orthorhombic ZnGaNO in Pca2₁, uniaxial strain ∥ [100]: +1.5% / PET-OMat-S (machine-learned potential) / energy difference ΔE with respect to the unstrained lattice 1.656 meV atom⁻¹ / uniaxial normal stress (compression negative) 2.952 GPa
trigonal Ga₂NSb in P3m1, pressure: 15 GPa / LDA / volume per atom 15.5 Å3/atom
monoclinic Al₂In₂NPAs₂ in C2 / r²SCAN / volumetric mass density 4.713 g/cm3 / mean nearest-neighbour (NN) spacing 2.238 angstrom / a 7.867 angstrom / lattice parameter b 10.84 angstrom / c lattice constant 7.909 angstrom / lattice angle β of the conventional cell 90.42 deg
monoclinic Ru₂O₂BrCl₃ in C2 / r²SCAN+rVV10 / a 5.112 angstrom / lattice parameter b 11.49 angstrom / c lattice constant 5.115 angstrom / volumetric mass density 4.649 g/cm3 / mean nearest-neighbour (NN) spacing 2.127 angstrom / lattice angle β of the conventional cell 91.19 deg
In7GaSe4S4 in P3m1, at 1 GPa / evGW0@PBEsol / calculated direct gap Eg,dir 1.313 eV
orthorhombic Cu₂ZnI₄ in Fmm2 / MACE-MPA-0+D3(BJ) (machine-learned potential) / B0 25 GPa
monoclinic C₄O₂S₄ in P2₁/c / MACE-MPA-0+D3(BJ) (machine-learned potential) / volume per atom 17.4 Å3/atom [experimental value: volume = 17.27 Å³/atom (293 K, diffraction)]
orthorhombic MgHfZnCd in Amm2 / PET-OMAD-S (machine-learned potential) / total energy with respect to the Pmmm-ordered phase -9.461 meV atom⁻¹